DFT results

According to DFT-PBE, In<sub>3</sub>Al<sub>3</sub>P<sub>4</sub>As<sub>2</sub> (No. 8) has an average volume per atom of 24.4 Å³/atom.
According to DFT-PBEsol, Li<sub>2</sub>HCl (No. 166) (uniaxially strained by +3% along [1-100]) has an E<sub>strained</sub> − E<sub>unstrained</sub> of 1.514 meV atom⁻¹ and a σ (uniaxial, tension positive) of 1.196 GPa.
At the PET-OMAD-S (machine-learned potential) level, NbTi2W3N6 (P3m1) shows an E<sub>form</sub> of -0.98 eV/atom.
At the optB88-vdW level, AlNbZr<sub>2</sub>H<sub>6</sub> (No. 38) (under an applied pressure of 1.5 GPa) shows a DOS within ~0.2 eV of E<sub>F</sub> of 0.299 states/eV per atom.
According to LDA+U, SnCoPF (No. 123) has a magnetic moment of 0.50 μB per atom.
At the DFT-PBEsol level, Pd<sub>2</sub>CuAl (No. 187) (under an applied pressure of 4 GPa) shows an average volume per atom of 13.5 Å³/atom.
At the DFT (LDA) level, ordered In<sub>0.4</sub>Al<sub>0.6</sub>As (No. 160) shows an electron effective mass of 0.05 mₑ.
At the PET-OMat-S (machine-learned potential) level, ordered InSb<sub>0.75</sub>As<sub>0.25</sub> (No. 215) shows an average volume per atom of 34.8 Å³/atom.
At the BLYP level, Co<sub>5</sub>Ag<sub>6</sub>Ni (No. 156) (remark: doubtful: it includes the strain energy of another functional's geometry) shows an E<sub>form</sub> of 0.33 eV/atom.
At the PET-MAD-S 1.6 (machine-learned potential) level, ordered LiIn<sub>0.5</sub>Al<sub>0.5</sub> (No. 225) (remark: without LO-TO splitting) shows a highest phonon wavenumber at q = 0 (without LO–TO splitting) of 350 cm-1.
At the PBE0@PBE level, 14H-SiC (P3m1) shows a computed minimum direct band gap of 4.627 eV. When SiC (cubic, F-43m) is measured, the smallest direct gap is 6.0 eV (300 K).
At the DFT-PBEsol level, Nowotny–Juza LiZnP (lattice fixed to that of LiZnAs) shows a computed minimum direct band gap of 1.239 eV.
At the DFT-PBEsol level, Mg<sub>2</sub>Cu<sub>4</sub>S<sub>3</sub>Te<sub>3</sub> (No. 156) shows a volumetric mass density of 4.836 g/cm^3, a nearest-neighbor distance averaged over all atoms of 2.329 Å, a cell length a of 3.892 Å, a unit-cell parameter c of 20.46 Å and a Cu-site bond length averaged over the 4 nearest neighbours of 2.428 Å.
According to SCAN, ZnTe (F-43m) has an average volume per atom of 28.2 Å³/atom. When ZnTe (F-43m) is measured, the volume is 28.08 Å³/atom (diffraction).
According to PBE+D3(BJ), P (No. 64) (+0.8% (010) biaxial strain) has a cell length a of 3.354 Å, a lattice parameter b of 10.18 Å, a unit-cell parameter c of 4.197 Å, a volumetric mass density of 2.872 g/cm^3, a nearest-neighbor distance averaged over all atoms of 2.240 Å and a smallest first-neighbour distance of phosphorus of 2.240 Å. Measurements on P (A17 orthorhombic, Cmce) find a = 3.314, b = 10.48, c = 4.375 Å (300 K, high-pressure powder XRD, on the paper's own axes). Measurements on unstrained P (black, orthorhombic, Cmce) find a density of 2.69 g/cm³ (295 K).
According to DFT-r2SCAN, BrF<sub>3</sub> (No. 36) (uniaxially strained by +1% along [001]) has a directionally averaged hole effective mass (harmonic mean) of 1.825 mₑ.
According to SevenNet-l3i5 (machine-learned potential), Sr<sub>2</sub>SbH (No. 123) has a bulk modulus K of 30 GPa.
At the PET-MAD-S 1.6 (machine-learned potential) level, cubic K<sub>3</sub>Bi shows a minimum optical phonon frequency ω<sub>min</sub> at the Γ point (imaginary modes negative) of 55.49 cm-1.
According to DFT-r2SCAN, zinc-blende GeC (No. 216) has a speed of sound (longitudinal, polycrystalline) of 8.292 km/s, a polycrystalline shear wave velocity of 5.241 km/s and a θ<sub>D</sub> from the mean sound velocity of 751.7 K.
According to PET-OMAD-S (machine-learned potential), V<sub>6</sub>AsN<sub>2</sub> (No. 149) has an E<sub>form</sub> of -0.63 eV/atom.
According to PET-OMat-S (machine-learned potential), CaMg<sub>2</sub>Bi<sub>2</sub> (No. 164) has a minimum optical phonon frequency ω<sub>min</sub> at the Γ point (imaginary modes negative) of 52.29 cm-1.
According to DFT-PBEsol, rock-salt SnAs has an E<sub>form</sub> of -0.10 eV/atom.
At the GW (G₀W₀@PBE) level, cubic BaTiO3 (Pm-3m) (-1.5% uniaxial strain along [111]) shows a computed minimum direct band gap of 3.093 eV. Experimentally, unstrained BaTiO3 (Pm-3m) has a band gap of 3.41 eV (thermal gap from high-temperature equilibrium conductivity (above 600 C), conductivity minimum vs PO2).
According to DFT-r2SCAN, Na<sub>3</sub>SbO<sub>3</sub> (No. 217) (remark: doubtful: it includes the strain energy of another functional's geometry) has an E<sub>form</sub> of -1.75 eV/atom.
At the rigid-ion Morse (force field) level, GeSi3O8 (C2/m) (-0.5% biaxial strain in the (100) plane) shows an average volume per atom of 8.6 Å³/atom.
According to optB88-vdW, Ta<sub>2</sub>MoC<sub>3</sub> (No. 12) (uniaxially strained by +1.5% along [001]) has a DOS within ~0.4 eV of E<sub>F</sub> of 0.408 states/eV per atom.
According to DFT-PBEsol, a sheet of GeTe (+1.5% biaxial strain in its plane) has an ionization potential (IP) of 4.28 eV.
At the PBE+D3 level, ordered In<sub>0.5</sub>Ga<sub>0.5</sub>S (No. 186) shows an E<sub>form</sub> of -0.63 eV/atom.
At the DFT-r2SCAN level, rhombohedral BiFeO<sub>3</sub> (No. 161) (under an applied pressure of 10 GPa) shows a minimum optical phonon frequency ω<sub>min</sub> at the Γ point (imaginary modes negative) of 97.67 cm-1.
At the PET-OMat-S (machine-learned potential) level, Ge<sub>3</sub>Sc<sub>2</sub>Se<sub>3</sub>Te<sub>3</sub> (No. 12) (uniaxially strained by +1.6% along [001]) shows an average volume per atom of 26.5 Å³/atom.
At the DFT-PBEsol level, Fe<sub>2</sub>Pt<sub>3</sub>Ni<sub>3</sub> (No. 99) shows a DOS within ~0.2 eV of E<sub>F</sub> of 0.918 states/eV per atom, a spin polarisation of the electronic states near the Fermi level of -55.71 % and a maximum spin magnetic moment on a single atom of 3.026 Bohr magnetons.
At the MS2 level, Au (No. 12) shows an average volume per atom of 16.9 Å³/atom. When Au (Fm-3m) is measured, the volume is 16.96 Å³/atom (diffraction).